Simulation summary

We ran DFT (PBEsol) on orthorhombic Rh2 Sc7 Te2 (space group #44) and found that its crystal density is 5.50 g cm⁻³, its decomposition energy (negative if stable) is 24 meV atom⁻¹ and its electronic DOS g(EF) is 0.85 per eV per atom.
We ran r2SCAN meta-GGA on a (201)-oriented surface of orthorhombic Sb1 Te3 Y4 (space group #65) and found that its γ_surf is 0.43 J/m2.
When a (100)-oriented surface of monoclinic Ca1 Hf4 N6 (space group #12) is calculated with r2SCAN meta-GGA, the ionization energy is 1.85 eV.
When a neutral silver monovacancy (VAg) in cubic Ag3 Hf1 Te4 (space group #215) is calculated with r2SCAN meta-GGA, the change in total supercell magnetisation on introducing a vacancy is 0.00 μ_B.
We ran r2SCAN+rVV10 on the (001) surface of Cs2TaNiTe4 (space group C2/c) and found that its ionization energy is 3.85 eV.
We ran r2SCAN meta-GGA on tetragonal Ba1 Bi2 O1 Sr3 (space group #107) and found that its V/N is 33.2 Å³/atom.
We ran r2SCAN+rVV10 on crednerite CuMnO2 and found that its enthalpy of formation is -1.55 eV atom⁻¹.
When InGa3N4 (space group Cm) is calculated with HSE06 hybrid DFT, the calculated lowest direct bandgap is 2.22 eV and the calculated electronic band gap Eg with SOC included is 2.22 eV. Measurements on In0.25Ga0.75N (alloy, wurtzite, P63mc) find a band gap of 2.71 eV (film, spectroscopic ellipsometry).
When orthorhombic Bi1 Ca1 Pd1 (space group #62) is calculated with r2SCAN meta-GGA, the crystal density is 8.14 g cm⁻³, the decomposition energy (negative if stable) is -55 meV atom⁻¹, the crystal binding energy relative to isolated atoms is 3.64 eV atom⁻¹ and the electronic DOS g(EF) is 0.49 per eV per atom.
When orthorhombic In1 Nb1 O8 Te2 (space group #29) is calculated with r2SCAN+rVV10, the crystal density is 6.22 g cm⁻³, the decomposition energy (negative if stable) is -9 meV atom⁻¹ and the crystal binding energy relative to isolated atoms is 4.95 eV atom⁻¹.
When the (001) surface of Ca2MgWO6 (space group P21/c) is calculated with r2SCAN meta-GGA, the γ_surf is 1.37 J/m2.
When orthorhombic ordered Mg0.5Zn0.5O (space group #33) is calculated with derived from HSE06, and from the study of self-trapping (r2SCAN, with the carrier's self-interaction removed), with any spin-orbit correction, the calculated band gap (including any spin-orbit correction) minus the self-trapped hole level depth is 3.08 eV.
When the (301) surface of Cu8As (space group I4/mmm) is calculated with r2SCAN meta-GGA, the γ_surf is 1.23 J/m2.
When orthorhombic Ge2 S1 (space group #63) is calculated with r2SCAN+D4, the energy barrier for interlayer sliding is 5.09 meV Å⁻² and the interlayer sliding barrier (at the harder gap if there are two) is 5.09 meV Å⁻².
We ran r2SCAN meta-GGA on the (010) surface of Ti8C4O3 (space group C2/m) and found that its γ_surf is 1.69 J/m2.
When the (10-1) surface of SrAl2O4 (space group P21) is calculated with the study of adsorption in HSE06 (starting from r2SCAN's structures) (remark: at this coverage), the H adsorption energy (HSE06) is 0.76 eV.
We ran r2SCAN meta-GGA on Co3Ir7 (space group C2/m) and found that its maximum local magnetic moment is 1.97 μ_B, its saturation magnetization is 0.00 T, its magnitude of the spin polarization at the Fermi level is 0.00 % and its FM stabilisation energy against the most favourable competing order is -44 meV per magnetic atom.
We ran a hydrogen-like model (on r2SCAN's band mass) on Li on Zn's site in Zn8Se7S (space group F-43m) (remark: a hydrogen-like estimate) and found that its depth ΔE of the deepest defect level from the closer of Ec and Ev is 0.12 eV and its acceptor level position above Ev is 0.12 eV.
We ran r2SCAN+rVV10 on monoclinic Bi8 Br4 Cr1 S16 Sb3 (space group #12) and found that its V/N is 24.1 Å³/atom.
When a (11-21)-oriented surface of hexagonal B1 Ni6 Si2 (space group #189) is calculated with RPBE, the adsorption energy of intact H2S (RPBE) is -0.50 eV.
We ran r2SCAN meta-GGA on triclinic Ag13 In2 (space group #2) and found that its V/N is 17.9 Å³/atom.
We ran r2SCAN meta-GGA on CuCo4GaO8 (space group F-43m) and found that its bulk elastic modulus is 233 GPa.
We ran r2SCAN+rVV10 on a (012)-oriented surface of orthorhombic Pb1 S2 Y4 (space group #63) and found that its γ_surf is 1.15 J/m2.
When monoclinic C2 Ta2 Ti1 (space group #15) is calculated with DFT (PBEsol), the crystal density is 11.56 g cm⁻³, the decomposition energy (negative if stable) is 89 meV atom⁻¹ and the electronic DOS g(EF) is 0.59 per eV per atom.
When triclinic Hf1 O32 S8 Te7 (space group #1) is calculated with HSE06 hybrid DFT, the net magnetization is 0.00 μ_B/atom.
When the (110) surface of ZrFeCo (space group Imma) is calculated with r2SCAN meta-GGA, the work function Φ is 3.79 eV.
We ran r2SCAN meta-GGA on monoclinic Ga1 La2 Ni1 (space group #11) and found that its enthalpy of formation is -0.47 eV atom⁻¹.
We ran r2SCAN meta-GGA on monoclinic As1 Fe1 Se1 (space group #14) and found that its calculated electronic band gap is 0.57 eV. In experiments on As1 Fe1 Se1 (P21/c), the band gap is 0.6 eV (arsenopyrite type, ceramic, thermal gap, from resistivity at 600-900 K, resistivity vs temperature).
When a (110)-oriented surface of orthorhombic Hf2 O5 Pb1 (space group #65) is calculated with r2SCAN meta-GGA (remark: perhaps lowered by a distortion), the γ_surf is 1.18 J/m2.
We ran r2SCAN+rVV10 on hexagonal Na1 Nb1 S2 (space group #194) and found that its net magnetization is 0.00 μ_B/atom.
When tetragonal Au1 Tc1 Zr2 (space group #123) is calculated with r2SCAN meta-GGA, the bulk elastic modulus is 160 GPa.
We ran the study of a defect (r2SCAN, against HSE06's band edges) on the iron interstitial (Fe_{i}) in rhombohedral O16 Sr2 Zr7 (space group #148) and found that its formation energy of the defect with the Fermi level at mid-gap, under growth conditions that favour it is 2.26 eV and its ΔEf of the interstitial (EF at mid-gap, μ of the pure element) is 2.26 eV.